Computed values

Task: estimate the DFT-r2SCAN result for CaZnP [C2/m].
Answer: dE_g/dP 8.2 meV/GPa, calculated V(dE_g/dV) -0.51 eV, calculated volume deformation potential of the minimum direct band gap 1.26 eV and hydrostatic bulk modulus 62.0 GPa

Task: estimate the DFT-r2SCAN result for Ca5ZnO6 [C2/m].
Answer: dE_g/dP 61.9 meV/GPa, calculated V(dE_g/dV) -7.67 eV, calculated volume deformation potential of the minimum direct band gap -7.71 eV and hydrostatic bulk modulus 124 GPa

Q: What does r2SCAN+U give for MnRhGeO6 [P42nm, tetragonal]?
A: The dE_g/dP is 1.6 meV/GPa, the calculated V(dE_g/dV) is -0.41 eV, the calculated volume deformation potential of the minimum direct band gap is -1.03 eV, the fractional change in magnetic moment per fractional change in volume is 0.78 and the hydrostatic bulk modulus is 250 GPa.

Task: estimate the DFT-r2SCAN result for Bi2TiO5 [Pnma].
Answer: dE_g/dP -85.4 meV/GPa, calculated V(dE_g/dV) 4.19 eV, calculated volume deformation potential of the minimum direct band gap 4.08 eV and hydrostatic bulk modulus 49.1 GPa

Task: estimate the DFT-r2SCAN result for double perovskite Gd2MgIrO6.
Answer: dE_g/dP -4.5 meV/GPa, calculated V(dE_g/dV) 0.81 eV, calculated volume deformation potential of the minimum direct band gap 0.91 eV, fractional change in magnetic moment per fractional change in volume 0.04 and hydrostatic bulk modulus 179 GPa

Q: What does DFT-r2SCAN give for Li5ReN4 [Pmmn, orthorhombic]?
A: The dE_g/dP is 19.6 meV/GPa, the calculated V(dE_g/dV) is -1.49 eV, the calculated volume deformation potential of the minimum direct band gap is -1.49 eV and the hydrostatic bulk modulus is 76.2 GPa.

Task: estimate the DFT-r2SCAN result for Ca2HfZrN4 [P2/m, monoclinic].
Answer: dE_g/dP -9.0 meV/GPa, calculated V(dE_g/dV) 1.60 eV, calculated volume deformation potential of the minimum direct band gap 1.65 eV and hydrostatic bulk modulus 178 GPa

Task: estimate the r2SCAN+rVV10 result for C10H11CrNO2 [P21/m].
Answer: dE_g/dP 21.9 meV/GPa, calculated V(dE_g/dV) -0.27 eV, calculated volume deformation potential of the minimum direct band gap -0.28 eV and hydrostatic bulk modulus 12.3 GPa

Task: estimate the DFT-r2SCAN result for SrAgVO4 [P21/m, monoclinic].
Answer: dE_g/dP 31.6 meV/GPa, calculated V(dE_g/dV) -1.06 eV, calculated volume deformation potential of the minimum direct band gap -1.06 eV and hydrostatic bulk modulus 33.4 GPa

Task: estimate the r2SCAN+rVV10 result for Zn(NH3)2Se4 [P21, monoclinic].
Answer: dE_g/dP -94.1 meV/GPa, calculated V(dE_g/dV) 1.77 eV and hydrostatic bulk modulus 18.8 GPa

Q: What does r2SCAN+rVV10 give for LaMgAuTe3 [P21/m, monoclinic]?
A: The dE_g/dP is -69.0 meV/GPa, the calculated V(dE_g/dV) is 2.89 eV, the calculated volume deformation potential of the minimum direct band gap is 2.91 eV and the hydrostatic bulk modulus is 41.9 GPa.

Task: estimate the r2SCAN+U result for Ca3LaCr2Ti2O12 [P1].
Answer: dE_g/dP -10.6 meV/GPa, calculated V(dE_g/dV) 2.01 eV, fractional change in magnetic moment per fractional change in volume 0.30 and hydrostatic bulk modulus 190 GPa

Task: estimate the DFT-r2SCAN result for Co2MnSe4 [Fd-3m, cubic].
Answer: dE_g/dP 3.7 meV/GPa, calculated V(dE_g/dV) -0.32 eV, calculated volume deformation potential of the minimum direct band gap 0.20 eV, fractional change in magnetic moment per fractional change in volume 0.30 and hydrostatic bulk modulus 86.5 GPa

Task: estimate the r2SCAN+rVV10 result for C13H7Cl3O2 [P-1, triclinic].
Answer: dE_g/dP -166 meV/GPa, calculated V(dE_g/dV) 1.52 eV, calculated volume deformation potential of the minimum direct band gap 1.49 eV and hydrostatic bulk modulus 9.2 GPa

Q: What does DFT-r2SCAN give for MgHgS2 [P3m1, trigonal]?
A: The dE_g/dP is 40.8 meV/GPa, the calculated V(dE_g/dV) is -2.39 eV, the calculated volume deformation potential of the minimum direct band gap is -2.39 eV and the hydrostatic bulk modulus is 58.7 GPa.

Q: What does r2SCAN+rVV10 give for C10H10N2NaO4ReS2 [P-1, triclinic]?
A: The dE_g/dP is -30.6 meV/GPa, the calculated V(dE_g/dV) is 0.52 eV, the calculated volume deformation potential of the minimum direct band gap is 0.55 eV and the hydrostatic bulk modulus is 17.1 GPa.

Q: What does DFT-r2SCAN give for RbLiNd2Mo4O16 [C2/c, monoclinic] (remark: 4f levels left out)?
A: The dE_g/dP is -36.7 meV/GPa, the calculated V(dE_g/dV) is 1.74 eV, the calculated volume deformation potential of the minimum direct band gap is 1.28 eV and the hydrostatic bulk modulus is 47.5 GPa.

Q: What does DFT-r2SCAN give for La6IrO12 [R-3]?
A: The dE_g/dP is -1.6 meV/GPa, the calculated V(dE_g/dV) is 0.20 eV, the calculated volume deformation potential of the minimum direct band gap is 0.21 eV, the fractional change in magnetic moment per fractional change in volume is 0.08 and the hydrostatic bulk modulus is 130 GPa.

Task: estimate the r2SCAN+rVV10 result for C10H18O4 [P-1, triclinic].
Answer: dE_g/dP -113 meV/GPa, calculated V(dE_g/dV) 1.44 eV, calculated volume deformation potential of the minimum direct band gap 1.18 eV and hydrostatic bulk modulus 12.8 GPa

Task: estimate the r2SCAN+rVV10 result for K2P3 [Fmmm, orthorhombic].
Answer: dE_g/dP -26.2 meV/GPa, calculated V(dE_g/dV) 0.55 eV, calculated volume deformation potential of the minimum direct band gap 0.55 eV and hydrostatic bulk modulus 20.9 GPa

Task: estimate the DFT-r2SCAN result for MgHfO3 [R-3, rhombohedral].
Answer: dE_g/dP -0.5 meV/GPa, calculated V(dE_g/dV) 0.07 eV, calculated volume deformation potential of the minimum direct band gap 0.03 eV and hydrostatic bulk modulus 159 GPa

Task: estimate the r2SCAN+rVV10 result for BiSe2 [C2/m].
Answer: dE_g/dP -69.1 meV/GPa, calculated V(dE_g/dV) 1.32 eV, calculated volume deformation potential of the minimum direct band gap 3.79 eV and hydrostatic bulk modulus 19.1 GPa

Task: estimate the r2SCAN+rVV10 result for BaTh2S5 [P21/c].
Answer: dE_g/dP -27.7 meV/GPa, calculated V(dE_g/dV) 1.95 eV, calculated volume deformation potential of the minimum direct band gap 1.95 eV and hydrostatic bulk modulus 70.2 GPa

Task: estimate the r2SCAN+U result for AgFeSi2O6 [C2/c, monoclinic].
Answer: dE_g/dP 12.0 meV/GPa, calculated V(dE_g/dV) -1.58 eV, calculated volume deformation potential of the minimum direct band gap -1.60 eV, fractional change in magnetic moment per fractional change in volume 0.07 and hydrostatic bulk modulus 132 GPa

Q: What does DFT-r2SCAN give for Sr4MgFe2O6S2 [P-4m2, tetragonal]?
A: The dE_g/dP is -16.4 meV/GPa, the calculated V(dE_g/dV) is 1.46 eV, the calculated volume deformation potential of the minimum direct band gap is 1.15 eV, the fractional change in magnetic moment per fractional change in volume is 0.17 and the hydrostatic bulk modulus is 89.1 GPa.

Task: estimate the DFT-r2SCAN result for LiCaAlN2 [P21/c, monoclinic].
Answer: dE_g/dP -1.4 meV/GPa, calculated V(dE_g/dV) 0.16 eV, calculated volume deformation potential of the minimum direct band gap -0.24 eV and hydrostatic bulk modulus 118 GPa

Task: estimate the r2SCAN+rVV10 result for Ga2(SO4)(TeO3)(OH)2 [P21/m, monoclinic].
Answer: dE_g/dP 92.2 meV/GPa, calculated V(dE_g/dV) -4.80 eV, calculated volume deformation potential of the minimum direct band gap -4.69 eV and hydrostatic bulk modulus 52.1 GPa

Q: What does DFT-r2SCAN give for Ag2ZnSnS4 [I-4]?
A: The dE_g/dP is 21.0 meV/GPa, the calculated V(dE_g/dV) is -1.30 eV, the calculated volume deformation potential of the minimum direct band gap is -1.30 eV and the hydrostatic bulk modulus is 61.6 GPa.

Task: estimate the r2SCAN+U result for Rb2NaMn3F12 [P-1, triclinic].
Answer: dE_g/dP -50.2 meV/GPa, calculated V(dE_g/dV) 1.69 eV, calculated volume deformation potential of the minimum direct band gap 1.89 eV, fractional change in magnetic moment per fractional change in volume 0.03 and hydrostatic bulk modulus 33.7 GPa

Task: estimate the r2SCAN+rVV10 result for Cd3Te2Se [Cc].
Answer: dE_g/dP 60.3 meV/GPa, calculated V(dE_g/dV) -2.79 eV, calculated volume deformation potential of the minimum direct band gap -2.79 eV and hydrostatic bulk modulus 46.2 GPa

When LiNiPO4 (Pnma) is measured, the bulk modulus is 94 GPa (powder, synchrotron XRD in a diamond anvil cell to 39.7 GPa).
Q: What does r2SCAN+U give for LiNiPO4 [Cmcm, orthorhombic]?
A: The dE_g/dP is 22.5 meV/GPa, the calculated V(dE_g/dV) is -3.01 eV, the calculated volume deformation potential of the minimum direct band gap is -3.38 eV, the fractional change in magnetic moment per fractional change in volume is 0.00 and the hydrostatic bulk modulus is 134 GPa.

Task: estimate the DFT-r2SCAN result for LaGa3(BO3)4 [R32, rhombohedral].
Answer: dE_g/dP 37.2 meV/GPa, calculated V(dE_g/dV) -6.63 eV, calculated volume deformation potential of the minimum direct band gap -6.41 eV and hydrostatic bulk modulus 178 GPa